Computed values

[HSEsol] Na₃CrH₆ (C2/m): net moment = 0.3 μB per atom
[r²SCAN] Ag12Sn3Au (Fmm2) (remark: doubtful: the average over energy may be far from the value at the Fermi level itself, and can even change the other way): density of states within about 0.4 eV of the Fermi level = 0.280 states/eV per atom
[MS0] Al₂Mo₅ (R-3m): density of states within about 0.2 eV of the Fermi level = 0.823 states/eV per atom
[PBEsol] Sr₂MnN₂O₈ (C2/m): volume = 13 Å³ per atom
[SevenNet-l3i5+D3(BJ) (machine-learned potential)] HfP2O6F2 (P-3m1) (remark: without LO-TO splitting): top optical phonon = 1123 cm⁻¹
[PBEsol] antimony trifluoride (P6₃/mmc): onset of strong absorption (10 per μm) = 4.255 eV, reflectance at 589 nm = 14.87 %, refractive index at 589 nm = 2.255, extinction coefficient at 589 nm = 0.000, extinction coefficient at 193 nm = 2.114 [experiment: SbF3 (Ama2): refractive index 1.587 (powder, at 589 nm, least principal value, grain immersion in white light)]
[BLYP] Ba₂CrNbO₆ (Fm-3m), +1.6% [111] uniaxial strain (remark: not the ground state): net moment = 0.3 μB per atom
[SOGGA] TiNiSi-type MnCoGe, [100], [001] shear strain component = +1.12%: net moment = 1.2 μB per atom [experiment: unstrained MnCoGe (TiNiSi type, Pnma): saturation moment per atom 1.38 μB]
[PBEsol+DMFT] CaNiCl₄ (I4/mcm): calculated band gap = 4.1 eV
[PBEsol] Zr₅NbSi₄ (P4/m): energy of formation = -0.9 eV per atom
[SevenNet-0 (machine-learned potential)] K₂CdSn (Cmcm): energy of formation = -0.2 eV per atom
[vdW-DF] rutile titanium dioxide (P4₂/mnm) (remark: doubtful: it includes the strain energy of another functional's geometry): energy of formation = -3.2 eV per atom [experiment: formation enthalpy -218 kcal/mol (rutile)]
[MACE-MPA-0 (machine-learned potential)] Rb₂CuNiCl₆ (P-3m1): lowest optical phonon at the zone centre (negative if imaginary) = -35.51 cm⁻¹
[r²SCAN] Na₂CaGe (Fm-3m): hole mass (harmonic mean over directions) = 0.093 m_e, elastic constant C11 = 28.24 GPa, elastic constant C12 = 28.38 GPa, elastic constant C44 = 35.38 GPa
[r²SCAN] Ti₆Fe₅Al (Immm): lattice constant a = 4.202 Å, lattice constant b = 5.983 Å, lattice constant c = 12.60 Å, density = 6.222 g/cm³, mean distance to the nearest neighbour = 2.546 Å, shortest distance from Fe to its first shell of neighbours = 2.536 Å
[PET-OMat-S (machine-learned potential)] HgCdSeTe (R3m) (remark: without LO-TO splitting): top optical phonon = 162 cm⁻¹
[HSE06] In₇P₅As₂ (I-4m2), biaxially strained by +4.5% in the (100) plane, cell otherwise fixed: calculated smallest direct gap = 0.359 eV
[LDA] 1T-HfSe2 (P-3m1), +4.5% uniaxial strain along [1-100]: volume = 24 Å³ per atom
[PBEsol] Mn5Ga (Cmmm), +1% biaxial strain in the (001) plane, other dimensions held: density of states within about 0.2 eV of the Fermi level = 0.988 states/eV per atom, spin polarisation near the Fermi level = 37.15 %, largest spin moment on one atom = 2.724 μB, energy relative to the unstrained cell = 3.414 meV/atom, mean in-plane stress, positive in tension = 4.809 GPa
[r2SCAN+D3(BJ)-ATM] Sr2Ir (I4/mcm): volume = 30 Å³ per atom
[r²SCAN] lutetium fluoride (P6₃/mmc): calculated smallest direct gap = 8.689 eV
[RPA@r2SCAN] LiTlO (C2/m): energy of formation = -1.3 eV per atom
[r²SCAN] InMoN₂ (Pmm2): density of states within about 0.2 eV of the Fermi level = 0.462 states/eV per atom, mean Fermi velocity = 4.097 10⁵ m/s
[r²SCAN] Cd₄SnTe₅ (R-3m): lattice constant a = 4.333 Å, lattice constant c = 53.12 Å, density = 6.957 g/cm³, mean distance to the nearest neighbour = 3.038 Å
[rev-vdW-DF2] silver tetrachlorogallate (P-1): mean electron mass = 0.43 electron masses
[r²SCAN] Sc₈Ru₆CoRh (Cmmm), +4.5% [010] uniaxial strain: density of states within about 0.4 eV of the Fermi level = 0.707 states/eV per atom, energy relative to the unstrained cell = 19.95 meV/atom, uniaxial stress, positive in tension = 8.500 GPa
[LDA] beta-O (R-3m), +2% biaxial strain in the (0001) plane: largest spin moment on one atom = 0.568 μB, energy relative to the unstrained cell = 0.758 meV/atom, mean in-plane stress, positive in tension = 0.389 GPa
[PBEsol] Ga₂TaPO₈ (Cmmm), under 6 GPa: elastic Debye temperature = 647.4 K
[MACE-MPA-0 (machine-learned potential)] MgCdCu₂Te₄ (I-4m2) (remark: without LO-TO splitting): top optical phonon = 183 cm⁻¹
[MACE-MPA-0 (machine-learned potential)] Pd12Ag3Sn (P4/mmm): bulk modulus = 129 GPa
[r²SCAN] BaIrAlO₆ (P-31c): density = 5.862 g/cm³, mean distance to the nearest neighbour = 1.982 Å, lattice constant a = 5.102 Å, lattice constant c = 11.38 Å
[PET-OMat-S (machine-learned potential)] CrFe₂Ru (P4mm) (remark: not the ground state; without LO-TO splitting): top optical phonon = 272 cm⁻¹